First-principles data

Task: estimate the PBE result for ordered Sn₀.₁Si₀.₄Ge₀.₅ (Cm, no. 8).
Answer: average nearest-neighbor distance around Ge (CN = 4) 2.476 Å

Task: estimate the PBEsol result for a (101̄1) slab of Fe₄Co (R3̄m, no. 166) (4.2 Å thick layer) (remark: doubtful).
Answer: electron work function 5.14 eV

Q: What does PBE+D3(BJ) give for a freestanding sheet of ordered As₂S₁.₅Se₁.₅ (Cm, no. 8) (2 monolayers)?
A: The energy of cleavage is 0.47 J m⁻².

Task: estimate the PBEsol result for the (0001) surface of Sr3GaN3 (P63/m) (13.4 Å film).
Answer: specific surface energy 0.57 J m⁻²

Task: estimate the MACE-MPA-0 (machine-learned potential) result for MgZnGeO₄ (Imma, no. 74).
Answer: enthalpy of formation -2.03 eV/atom

Q: What does rev-vdW-DF2 give for a sheet of graphite (C) (P63/mmc) (1 layer) (remark: doubtful)?
A: The electron work function is 4.39 eV.
In experiments on C (graphene, P63/mmc), the work function is 4.34 eV (monolayer, film).

Task: estimate the r²SCAN result for a Bi dopant on a Zr site (BiZr) (site 1 of 2) in a sheet of Zr₂N₂ClBr (on 1 of 8 sublattice sites) (remark: doubtful).
Answer: IP 6.76 eV

Q: What does LDA give for the (11-20) surface of NiTeSe (P3m1) (9.3 Å film)?
A: The specific surface energy is 0.87 J m⁻².

Q: What does SevenNet-l3i5 (machine-learned potential) give for a (110) slab of Ru₂ZnGe (P4/mmm, no. 123) (4.2 Å thick layer)?
A: The specific surface energy is 1.45 J m⁻².

Task: estimate the MACE-MPA-0 (machine-learned potential) result for a neutral Se self-interstitial (Seᵢ) in 2H-molybdenum(IV) selenide (supercell of 24 atoms, under selenium-rich conditions) (remark: doubtful: it includes the strain energy of another functional's geometry).
Answer: energy of formation 3.76 eV

Task: estimate the PBEsol result for a (010) slab of gallium orthoniobate (GaNbO₄) (Cmmm, no. 65) (13.4 Å thick layer).
Answer: IP 7.24 eV

Q: What does LDA give for a (010) slab of ordered PdSi₀.₅Ge₀.₅ (Pmc2₁, no. 26) (6.2 Å thick layer) (remark: doubtful: it includes the strain energy of another functional's geometry)?
A: The specific surface energy is 1.91 J m⁻².

Q: What does PBEsol give for MoPt2-type VPt₂ (Immm, no. 71)?
A: The N(E) within ~0.2 eV of E_F is 0.680 states/eV per atom and the average Fermi velocity is 4.672 10⁵ m/s.

Q: What does PBEsol+D3(BJ) give for a sheet of BiSbTe3 (R3m) (3 layers) (remark: doubtful)?
A: The electron affinity is 4.35 eV.

Task: estimate the PBE result for the (11-20) surface of 1H-CaAlSi (P-6m2) (6.3 Å film).
Answer: specific surface energy 1.00 J m⁻²

Q: What does PBE give for a neutral vacant O site (VO) (next to 2 Sn) in Ba₂ZrSnO₆ (P4/mmm, no. 123) (pure-element reservoirs, 30-atom supercell) (remark: doubtful: it includes the strain energy of another functional's geometry)?
A: The energy of formation is 3.97 eV.